[DFT-HSE06] KRaTeF (space group P4/nmm): calculated band gap = 2.84 eV
[r2SCAN+rVV10] Hg3AsSeI (space group P3): formation energy = -0.18 eV/atom
[PET-MAD] BaThO3 (barium thorate) (space group Pnma), temperature: 1600: mean linear thermal expansion from 300 K to 1600 K in dynamics under a universal potential = 11.6 10⁻⁶/K
[r2SCANh] Cu2GaAlSe4 (space group I-4): formation energy = -0.72 eV/atom
[DFT-PBE] MgHfN2 (space group R-3m): density = 8.39 g/cm³, cohesive energy = 6.02 eV/atom
[DFT-r2SCAN] K2O (dipotassium oxide) (space group P2_1/c): formation energy = -1.13 eV/atom [experiment: K2O (Fm-3m): formation enthalpy -361.5 kJ/mol (298 K)]
[DFT-r2SCAN] FeSi-type PdGa: magnetic moment = 0.00 μB/atom
[the learned potential PET-MAD, at its own relaxed structure and not DFT's] Hf9Re3PtSi (space group P6_3/mmc): volume in a learned potential, at its own relaxed structure = 19.28 Å³ per atom, formation energy in a learned potential, at its own relaxed structures = -0.518 eV per atom, energy above rivals in a learned potential, at its own relaxed structures = 46 meV per atom
[DFT-r2SCAN] NbCoGe (space group Pnma): volume = 14.0 Å³/atom
[r2SCAN+U+rVV10] CoWCl5 (space group C2/m): magnetic moment = 0.00 μB/atom
[BEEF-vdW] Sr2Sn (space group Fm-3m), compare: structure: formation energy in BEEF-vdW = -0.588 eV per atom, spread of the formation energy over BEEF-vdW's ensemble = 0.150 eV per atom, spread of the energy above the lower structure in its try's report = 37 meV per atom, share of the ensemble in which it lies below the lower structure in its try's report = 19 %
[PBEsol+DMFT at 600 K, paramagnetic] BiMnO(AsO4) (space group P-1): largest instantaneous local moment along one axis by DMFT = 4.87 μB, paramagnet's largest lasting local moment along one axis by DMFT = 4.9 μB
[DFT-PBEsol] HfNbGaC (space group P3m1): magnetic moment = 0.00 μB/atom
[r2SCAN+rVV10] CoMn3Te4 (space group I-42m): volume = 29.6 Å³/atom
[DFT-r2SCAN] K2Ho4O7 (space group R32) (remark: 4f moments left out): magnetic moment = 0.00 μB/atom
[DFT-r2SCAN] Cr2MnFe2B2 (space group Cmmm): volume = 10.0 Å³/atom
[r2SCAN+U] Li4Co5O9 (space group C2/m): volume = 8.3 Å³/atom
[DFT-PBEsol] beta-silver(I) telluride (space group P2_1/c): volume = 21.8 Å³/atom [experiment: volume 22.56 Å³/atom (297 K, diffraction)]
[vdW-DF-cx] TlBr (thallium(I) bromide) (space group I4_1md): formation energy = -0.78 eV/atom [experiment: TlBr (Pm-3m): formation enthalpy -41.4 kcal/mol, or -0.898 eV/atom (single crystal, 298 K)]
[r2SCAN+U] CeU2O7 (space group Cm) (remark: the magnetic order is undecided): magnetic moment = 0.20 μB/atom
[r2SCAN+D4] PNH3Cl3 (space group P-1): volume = 18.1 Å³/atom
[r2SCAN+D4] HAsOBr2 (space group P-1): formation energy = -0.76 eV/atom
[DFT-r2SCAN] Sc2CuGa8 (space group P4/mmm): formation energy = -0.38 eV/atom
[DFT-r2SCAN] CePtSn (space group Cmc2_1): largest atomic moment = 0.99 μB, size of the spin polarisation at Fermi level = 0.0 % [experiment: CePtSn (Pnma): ordered moment 0.84 μB (single crystal, for Ce, 2 K, neutron diffraction)]